Simulation summary

According to r2SCAN meta-GGA, PdRhSe3 (R-3) has a lattice parameter a of 6.392 Å and a cell length c of 16.77 Å.

At the r2SCAN meta-GGA level, layered perovskite SRO214 (I4/mmm, No. 139) shows a lattice parameter a of 3.856 Å, a cell length c of 12.82 Å, a density of 5.926 g/cm³, an average nearest-neighbor distance ⟨d_NN⟩ of 2.119 Å and a mean nearest-neighbour (NN) distance of ruthenium for a coordination number of 6 of 1.979 Å. In experiments on Sr2RuO4 (I4/mmm), a = 3.863, c = 12.718 Å (5 K, neutron powder diffraction) and the density is 5.911 g/cm³ (K2NiF4 type).

According to r2SCAN meta-GGA, arsenic incorporated on the silicon sublattice in tetragonal Co2CuSi2 (P4/mbm, No. 127) (1/12 substitution) has a lattice parameter a of 6.575 Å, a cell length c of 2.577 Å, an average nearest-neighbor distance at the 11-coordinate dopant site of 2.473 Å and a relative variation of the volume per atom of 1.107 %.

According to r2SCAN meta-GGA, orthorhombic Sr3MgPd3 (Cmcm, No. 63) has a lattice parameter a of 4.449 Å, a lattice constant b of 11.30 Å, a cell length c of 14.61 Å, a density of 5.487 g/cm³, an average nearest-neighbor distance ⟨d_NN⟩ of 2.914 Å and a mean nearest-neighbour (NN) distance of magnesium for a coordination number of 4 of 2.691 Å.

According to r2SCAN meta-GGA, triclinic ZnMnSiO5 (P-1, No. 2) (remark: not the ground state) has a lattice parameter a of 5.117 Å, a lattice constant b of 5.300 Å and a cell length c of 6.940 Å.

At the r2SCAN meta-GGA level, monoclinic Sn7Ge3Si4 (Cm, No. 8) shows a lattice parameter a of 7.406 Å, a lattice constant b of 4.271 Å and a cell length c of 24.89 Å.

At the r2SCAN meta-GGA level, CuAlTe2 (P3m1) shows a lattice parameter a of 4.263 Å, a cell length c of 7.017 Å, a density of 5.198 g/cm³, an average nearest-neighbor distance ⟨d_NN⟩ of 2.570 Å and a mean nearest-neighbour (NN) distance of aluminum for a coordination number of 4 of 2.683 Å. In experiments on CuAlTe2 (chalcopyrite, I-42d), the density is 5.5 g/cm³.

According to DFT (PBEsol), a (110) film of La5CS4 (about 13 Å thick ({210} on the underlying cubic axes)) has a lattice parameter a of 5.768 Å, a lattice constant b of 12.85 Å, an average nearest-neighbor distance ⟨d_NN⟩ of 2.729 Å and a thickness between the outermost atoms of 11.49 Å.

According to r2SCAN meta-GGA, monoclinic LaScNiS3 (P21/m, No. 11) has a lattice parameter a of 7.795 Å, a lattice constant b of 3.780 Å and a cell length c of 8.309 Å.

According to r2SCAN meta-GGA, Mn substituting for Ag in K2AgAs (Cmcm) (25% Mn) has a lattice parameter a of 10.06 Å, a lattice constant b of 7.965 Å, a cell length c of 5.965 Å, an average nearest-neighbor distance at the 2-coordinate dopant site of 2.439 Å and a relative variation of the volume per atom of 0.525 %.

According to r2SCAN meta-GGA, lead incorporated on the indium sublattice (site 4 of 6) in trigonal In6PAs4Sb (P3m1, No. 156) (1/18 substitution) has a lattice parameter a of 4.370 Å, a cell length c of 21.39 Å, an average nearest-neighbor distance at the 4-coordinate dopant site of 2.831 Å and a relative variation of the volume per atom of 1.205 %.

At the r2SCAN meta-GGA level, monoclinic HfPt4In (P21/m, No. 11) shows a lattice parameter a of 3.987 Å, a lattice constant b of 5.593 Å and a cell length c of 9.677 Å.

According to r2SCAN meta-GGA, monoclinic In5N3P2 (Cm, No. 8) has a lattice parameter a of 6.527 Å, a lattice constant b of 3.769 Å and a cell length c of 15.82 Å.

According to r2SCAN meta-GGA, platinum incorporated on the germanium sublattice in chalcopyrite magnesium germanium diarsenide (1/8 substitution) has a lattice parameter a of 5.987 Å, a cell length c of 10.99 Å, an average nearest-neighbor distance at the 4-coordinate dopant site of 2.410 Å and a relative variation of the volume per atom of -0.191 %.

At the r2SCAN meta-GGA level, tetragonal HfRh4Zn2Al (P4/mmm, No. 123) shows a lattice parameter a of 4.290 Å and a cell length c of 6.151 Å.

At the r2SCAN meta-GGA level, rhombohedral Ge2Si5C5Sn2 (R3m, No. 160) shows a lattice parameter a of 3.427 Å and a cell length c of 60.60 Å.

According to r2SCAN meta-GGA, α-Ga4GeO8 (C2/m) has a lattice parameter a of 12.22 Å, a lattice constant b of 3.003 Å and a cell length c of 9.398 Å. When Ga4GeO8 (C2/m) is measured, a = 12.169, b = 3.005, c = 9.414 Å (diffraction, on the paper's own axes).

At the r2SCAN meta-GGA level, D022 VNi3 (I4/mmm) shows a lattice parameter a of 3.492 Å, a cell length c of 7.138 Å, a density of 8.662 g/cm³, an average nearest-neighbor distance ⟨d_NN⟩ of 2.469 Å and a mean nearest-neighbour (NN) distance of nickel for a coordination number of 12 of 2.487 Å. Measurements on it find a = 3.542, c = 7.173 Å (D022).

At the DFT (PBEsol) level, aluminum incorporated on the iron sublattice in tetragonal Sc2FeS4 (I41/amd, No. 141) (1/4 substitution) shows a lattice parameter a of 7.307 Å, a cell length c of 10.33 Å, an average nearest-neighbor distance at the 4-coordinate dopant site of 2.277 Å and a relative variation of the volume per atom of 0.022 %.

At the DFT (PBEsol) level, arsenic incorporated on the oxygen sublattice (site 1 of 2) in tetragonal strontium aluminum niobate (I4/m, No. 87) (1/24 substitution) shows a lattice parameter a of 5.490 Å, a cell length c of 8.153 Å, an average nearest-neighbor distance at the 2-coordinate dopant site of 2.352 Å and a relative variation of the volume per atom of 5.035 %.

According to r2SCAN meta-GGA, tetragonal VPd9Sn2 (P4/mmm, No. 123) has a lattice parameter a of 3.961 Å and a cell length c of 11.87 Å.

At the r2SCAN meta-GGA level, silicon incorporated on the aluminum sublattice (next to 1 Ag, 6 Al and 5 Cu) in monoclinic Ag3Cu2Al5 (Cm, No. 8) (1/15 substitution) shows a lattice parameter a of 9.925 Å, a lattice constant b of 2.885 Å, a cell length c of 10.66 Å, an average nearest-neighbor distance at the 12-coordinate dopant site of 2.738 Å and a relative variation of the volume per atom of -0.131 %.

According to r2SCAN meta-GGA, monoclinic BaCu4P2 (C2/m, No. 12) has a lattice parameter a of 3.957 Å, a lattice constant b of 15.21 Å and a cell length c of 4.023 Å.

According to r2SCAN meta-GGA, triclinic La2ScFeO6 (P-1, No. 2) (remark: not the ground state) has a lattice parameter a of 5.621 Å, a lattice constant b of 5.632 Å and a cell length c of 5.663 Å.